Computed values

Compound & Space group & Case & Theory & Remark & Result & experimental value \\
\hline
GaNY3 & Pm-3m & +1.6% uniaxial strain along [001] & MACE-MPA-0 (machine-learned potential) & - & energy relative to the unstrained structure 2.425 meV/atom; uniaxial stress (+ tensile, − compressive) 2.225 GPa & - \\
Ba2HfS2Se2 & I4/mmm & - & PBEsol & - & lowest optical phonon frequency at Γ (imaginary shown as negative) 54.42 1/cm & - \\
ZrGeO4 (zirconium orthogermanate) & Cmmm & +0.8% biaxial strain in the (010) plane & rigid-ion Morse (force field) & - & V/N 11.2 A^3/atom & unstrained ZrGeO4 (I41/a): volume 10.41 Å³/atom (diffraction) \\
zinc-blende mercuric selenide & - & -0.5% uniaxial strain along [111] & LDA & - & V/N 28.1 A^3/atom & unstrained HgSe (F-43m): volume 28.15 Å³/atom (diffraction) \\
L12-ordered Fe3Pt & - & +2.4% biaxial strain in the (110) plane & MEAM (force field) & - & lowest optical phonon frequency at Γ (imaginary shown as negative) 132.4 1/cm & - \\
Co2Mg6Ni3Rh & Immm & +2% biaxial strain in the (001) plane & r²SCAN+SOC & - & V/N 14.1 A^3/atom & - \\
LiNiSi2Y & I-4m2 & - & LAK & - & density of electronic states g(E) within roughly 0.2 eV on either side of the Fermi level 0.407 states/eV per atom & - \\
CN3Zr4 & I4/mmm & - & r²SCAN+rVV10+SOC & - & formation energy from the elements -1.83 eV per atom & - \\
MgRhTiTl & F-43m & - & PBEsol & - & formation energy from the elements -0.21 eV per atom & - \\
Cd4GeO8Si & F-43m & on the lattice of Zn4SiGeO8 & HSE06 & - & calculated band gap 3.93 eV & - \\
O8SnTi3 & C222 & - & GW (G0W0 from HSE06) & - & calculated band gap 4.48 eV & - \\
Al3AuCuNiY3 & P-6 & - & PBEsol & - & V/N 18.9 A^3/atom & - \\
Hf3Zn & P4/mmm & - & PET-OMat-S (machine-learned potential) & without LO-TO splitting & highest optical phonon frequency at Γ 158 1/cm & - \\
VAu4 & I4/mmm & -3% biaxial strain in the (001) plane & MACE-MPA-0 (machine-learned potential) & without LO-TO splitting & highest optical phonon frequency at Γ 221 1/cm & - \\
Ba4CuNaO6 & C2/m & - & HSE06 & - & G_Hill 34.77 GPa; VRH Young's modulus 90.04 GPa; highest zone-center phonon frequency of the computed cell 600.5 1/cm; isotropic Poisson ratio (VRH) 0.295; longitudinal sound velocity vl (polycrystalline) 4.560 km s⁻¹; polycrystalline shear wave velocity 2.459 km s⁻¹ & - \\
BaO6PbW & P312 & - & r2SCAN & - & calculated band gap 1.75 eV & - \\
YBO2S & Cmc21 & - & PBEsol & - & G_Hill 18.51 GPa; VRH Young's modulus 50.76 GPa; highest zone-center phonon frequency of the computed cell 1484 1/cm; isotropic Poisson ratio (VRH) 0.371; longitudinal sound velocity vl (polycrystalline) 5.484 km s⁻¹; polycrystalline shear wave velocity 2.485 km s⁻¹ & - \\
Al2Ga3InN6 & C222 & - & PET-OMAD-S+D3(BJ) (machine-learned potential) & - & K0 184 GPa & - \\
hexagonal dilithium peroxide & P6_3/mmc & -1% uniaxial strain along [11-20] & WC & - & V/N 8.1 A^3/atom & unstrained LiO (P63/mmc): volume 8.47 Å³/atom (diffraction) \\
AlB4N5 & I-4m2 & -0.75% biaxial strain in the (001) plane & HSE06 & - & calculated band gap 4.63 eV & - \\
LiLa2AuO2Se2 & P-4m2 & +2.4% biaxial strain in the (001) plane, other dimensions held & PBEsol & doubtful & one-third of the trace of the high-frequency dielectric tensor 7.929; n_avg (long-wavelength limit, mean over directions) 2.816 & - \\
CsNaTe & P-6m2 & - & PET-OMAD-S (machine-learned potential) & - & lowest optical phonon frequency at Γ (imaginary shown as negative) 44.27 1/cm & - \\
AuCuGa2Te4 & I-42m & - & LDA & - & formation energy from the elements -0.09 eV per atom & - \\
CoCuNi & I4mm & - & PBEsol & - & formation energy from the elements 0.06 eV per atom & - \\